Simulation summary

compound; symmetry; case; method; remark; result; measured
Na2FeO4; Cmcm; -2.4% biaxial strain in the (001) plane, other dimensions held; PET-OMat-S (machine-learned potential); -; lowest optical phonon at the zone centre (negative if imaginary) -36.80 cm⁻¹; -
ZnVO3; #63; -; MACE-MPA-0 (machine-learned potential); -; lowest optical phonon at the zone centre (negative if imaginary) 76.00 cm⁻¹; -
hcp Ni; #194; -1.5% biaxial strain parallel to (0001); revPBE; -; lowest optical phonon at the zone centre (negative if imaginary) 121.3 cm⁻¹; -
CdHgS2; #156; -3.6% biaxial strain in (10-10), no Poisson relaxation; PET-OMAD-S (machine-learned potential); -; lowest optical phonon at the zone centre (negative if imaginary) 15.47 cm⁻¹; -
L10 FeNi; P4/mmm; -1% uniaxial strain along [110]; PET-OMat-S (machine-learned potential); -; lowest optical phonon at the zone centre (negative if imaginary) 199.8 cm⁻¹; -
W3Ni2; #139; -; EAM (force field); doubtful: it relaxed to a cell whose proportions differ from the given one's by over 8%; lowest optical phonon at the zone centre (negative if imaginary) 108.5 cm⁻¹; -
MoSSe; -; isolated sheet; PBE; -; lowest optical phonon at the zone centre (negative if imaginary) 149.0 cm⁻¹; -
Co2P; #225; +2.25% biaxial strain in (001), no Poisson relaxation; LDA; -; lowest optical phonon at the zone centre (negative if imaginary) 289.8 cm⁻¹; -
KI; P63/mmc; at 3 GPa; PBE+D3(BJ); -; lowest optical phonon at the zone centre (negative if imaginary) 68.68 cm⁻¹; -
2H-SiGe; -; -; PBEsol; -; lowest optical phonon at the zone centre (negative if imaginary) 66.16 cm⁻¹; -
Zn2Hg2S2TeSe; #6; -; PET-OMat-S (machine-learned potential); -; lowest optical phonon at the zone centre (negative if imaginary) 23.65 cm⁻¹; -
NaCl-type SrSe; -; +2% biaxial strain parallel to (001); PBEsol; -; "lowest optical phonon at the zone centre (negative if imaginary) 117.3 cm⁻¹; mean electronic relative permittivity 5.320; long-wavelength refractive index (mean over directions) 2.306; birefringence (extraordinary less ordinary index) 0.011"; "unstrained SrSe (Fm-3m): refractive index 2.22 (at 589 nm); unstrained SrSe (rock salt (B1), Fm-3m): electronic permittivity 4.33"
Ga2AlP2As; #156; -; GFN1-xTB (tight binding); -; lowest optical phonon at the zone centre (negative if imaginary) 39.28 cm⁻¹; -
NaLaTi2O6; P4/mmm; -; SevenNet-0 (machine-learned potential); -; lowest optical phonon at the zone centre (negative if imaginary) -72.88 cm⁻¹; -
Sc2InN3; #71; -; PET-OMat-S (machine-learned potential); -; lowest optical phonon at the zone centre (negative if imaginary) 137.4 cm⁻¹; -
2H-SiC; P63mc; -; PBEsol; -; "lowest optical phonon at the zone centre (negative if imaginary) 253.2 cm⁻¹; mean electronic relative permittivity 7.144; long-wavelength refractive index (mean over directions) 2.673; birefringence (extraordinary less ordinary index) 0.071"; "electronic permittivity 6.51 (in the basal plane, long-wavelength limit of Cauchy fit to measured indices), refractive index 2.6686 (2H, at 500 nm); SiC (α (4H or 6H)): size of the birefringence 0.043 (single crystal, at 589 nm)"
CaZnO2; #166; -; PBEsol; -; lowest optical phonon at the zone centre (negative if imaginary) 114.1 cm⁻¹; -
La2AgZn; #123; -; PET-OMat-S (machine-learned potential); -; lowest optical phonon at the zone centre (negative if imaginary) 70.67 cm⁻¹; -
Ag4Sb4Se7S; #160; -; SevenNet-l3i5 (machine-learned potential); -; lowest optical phonon at the zone centre (negative if imaginary) -29.23 cm⁻¹; -
Cd2SSe; P-6m2; +2.4% biaxial strain in the (0001) plane; PBEsol+D3; -; lowest optical phonon at the zone centre (negative if imaginary) 52.52 cm⁻¹; -
Zr2Si4C3Ge3; #156; -; PET-OMAD-S (machine-learned potential); -; lowest optical phonon at the zone centre (negative if imaginary) 36.08 cm⁻¹; -
tetragonal LaC2; I4/mmm; -; PW91; -; lowest optical phonon at the zone centre (negative if imaginary) 273.2 cm⁻¹; -
Ge3Sn; P-3m1; +0.8% biaxial strain in the (0001) plane; PBE; -; lowest optical phonon at the zone centre (negative if imaginary) 37.17 cm⁻¹; -
KScHf2O6; #123; -; MACE-MPA-0+D3(BJ) (machine-learned potential); -; lowest optical phonon at the zone centre (negative if imaginary) -312.8 cm⁻¹; -
SnMoS4; #187; +0.75% biaxial strain parallel to (0001); PBE+D3(BJ); -; lowest optical phonon at the zone centre (negative if imaginary) 35.38 cm⁻¹; -
CSi2N4; #11; -1% [010] uniaxial strain; GFN1-xTB (tight binding); -; lowest optical phonon at the zone centre (negative if imaginary) 170.8 cm⁻¹; -
TaNbAs2; #6; -; PET-OMAD-S (machine-learned potential); -; lowest optical phonon at the zone centre (negative if imaginary) 21.48 cm⁻¹; -
Ni3Si; Pm-3m; +2% biaxial strain in the (001) plane; GFN1-xTB (tight binding); -; lowest optical phonon at the zone centre (negative if imaginary) -74.18 cm⁻¹; -
InBPAs; #160; -; r²SCAN; -; lowest optical phonon at the zone centre (negative if imaginary) 76.61 cm⁻¹; -
wurtzite CuCl; #186; +0.8% [1-100] uniaxial strain; GFN1-xTB (tight binding); -; lowest optical phonon at the zone centre (negative if imaginary) 50.68 cm⁻¹; -
SnPtS2Se2; #12; -; rVV10; -; lowest optical phonon at the zone centre (negative if imaginary) 78.36 cm⁻¹; -
HfTa3C4; #221; P = 5 GPa; r²SCAN; -; lowest optical phonon at the zone centre (negative if imaginary) 153.3 cm⁻¹; -